Te2 Ti1, two-dimensional (2D) nanosheet | DFT (LDA) | DOS within ~0.4 eV of EF 0.522 states/eV per atom
Mo3 S16 Sn1 W4 (P-6m2, no. 187) | DFT (LDA) | DOS within ~0.4 eV of EF 0.242 states/eV per atom
Ba2 Ge2 In1 Mg1 (Pmm2, no. 25) | DFT-PBEsol | DOS within ~0.4 eV of EF 0.479 states/eV per atom
Pd1 Zn3 (P-6m2, no. 187) | DFT (LDA) | DOS within ~0.4 eV of EF 0.359 states/eV per atom
HfZrTi4N6 (P-1), neutral O interstitial, 24-atom cell | DFT-PBEsol (remark: doubtful: it relaxed to a cell whose proportions differ from the given one's by over 8%) | DOS within ~0.4 eV of EF 0.353 states/eV per atom
Mg3 Tl2 Zr3 (Amm2, no. 38), Nb on the Zr site (NbZr) (site 1 of 2), with 8.33% niobium | LAK | DOS within ~0.4 eV of EF 0.616 states/eV per atom
C2 N3 Nb4 V1 (P-6m2, no. 187) | TPSS | DOS within ~0.4 eV of EF 0.484 states/eV per atom
Mo1 N2 W1 (P3m1, no. 156), S on the N site (SN) (site 3 of 4), 1 out of 16 | r2SCAN+D3(BJ)-ATM | DOS within ~0.4 eV of EF 0.378 states/eV per atom
C5 W1 Zr4 (R-3m, no. 166), neutral H interstitial defect (H_i), 30-atom host supercell | DFT-PBEsol | DOS within ~0.4 eV of EF 0.204 states/eV per atom
Ge1 Sb2 Sn1 (R3m, no. 160) | PW91 (remark: doubtful) | DOS within ~0.4 eV of EF 0.351 states/eV per atom
TaNb3AsP3 (Cm), O substituting for P (site 3 of 3), 1 in 9 | DFT-r2SCAN | DOS within ~0.4 eV of EF 0.236 states/eV per atom
Cl3 Zr1 (P6_3/mcm, no. 193), Ti on the Zr site (TiZr), with 25% titanium | DFT (LDA) (remark: doubtful) | DOS within ~0.4 eV of EF 0.321 states/eV per atom | spin polarization around the Fermi energy 36.83 % | M_tot per cell 0.664 μB | maximum local spin moment 0.543 μB
N1 W1 (P6_3/mmc, no. 194) | DFT-PBEsol | DOS within ~0.4 eV of EF 0.357 states/eV per atom
rock-salt HfN (Fm-3m), neutral O interstitial, 32-atom cell | DFT-PBE | DOS within ~0.4 eV of EF 0.301 states/eV per atom
C2 N2 Nb3 V1 (P3m1, no. 156), Cl on the C site (Cl_C) (next to 3 Nb and 3 V), with 12.5% chlorine | DFT-PBEsol | DOS within ~0.4 eV of EF 0.416 states/eV per atom
Ge1 Pd2 Pt2 Si3 (Pm, no. 6) | WC (remark: doubtful: the average over energy may be far from the value at the Fermi level itself, and can even change the other way) | DOS within ~0.4 eV of EF 0.272 states/eV per atom
HfTa3C4 (Pm-3m), P substituting for C (next to 2 Hf and 4 Ta), 1 in 16 | DFT-PBE | DOS within ~0.4 eV of EF 0.316 states/eV per atom
Mo1 Re1 S2 Te2 (Imm2, no. 44) | DFT-PBE | DOS within ~0.4 eV of EF 0.411 states/eV per atom
MnP-type PdSi, Ga on the Si site (GaSi), with 6.25% gallium | DFT-PBE | DOS within ~0.4 eV of EF 0.273 states/eV per atom
diamond-cubic Ge (Fd-3m), N substituting for Ge, 1 in 32 | GFN1-xTB (tight binding) | DOS within ~0.4 eV of EF 0.128 states/eV per atom
In1 Mn1 O3 (P6_3/mmc, no. 194) | DFT-r2SCAN (remark: not the ground state) | DOS within ~0.4 eV of EF 0.097 states/eV per atom | spin polarization around the Fermi energy 94.25 % | maximum local spin moment 3.268 μB [experimental value: In1 Mn1 O3 (P63cm): ordered moment 3.25 μB (for Mn, at 1.5 K, by neutron diffraction, on a powder)]
B6 Y1 (Pm-3m, no. 221), neutral B monovacancy (VB), 28-atom host supercell | DFT (LDA) | DOS within ~0.4 eV of EF 0.154 states/eV per atom
Al2 Si2 Sr1 (P-3m1, no. 164), Sn on the Al site (SnAl), 1 out of 12 | LAK | DOS within ~0.4 eV of EF 0.109 states/eV per atom
Mo1 Nb1 S2 Se2 (P3m1, no. 156) | PBE+D3(BJ) (remark: doubtful: the average over energy may be far from the value at the Fermi level itself, and can even change the other way) | DOS within ~0.4 eV of EF 0.381 states/eV per atom